* hcp Ag, (11-20) biaxial strain, ε = -0.75%: EAM (force field) volume 17 Å3/atom [expt.: unstrained Ag (P63/mmc): volume = 17.81 Å³/atom (diffraction)]
* 10H-SZn: PBEsol calculated energy band gap 2.1 eV [expt.: SZn (phase not stated): band gap = 3.7 eV (298 K)]
* HfRh3 (Pm-3m, No. 221), ε_biax = -3.6% in the (001) plane, all other strains zero: rev-vdW-DF2 (remark: without LO-TO splitting) highest phonon wavenumber at q = 0 (without LO–TO splitting) 247 cm^-1
* CaNi2O4 (I4_1/a, No. 88): PBEsol net spin moment 0.3 μB/atom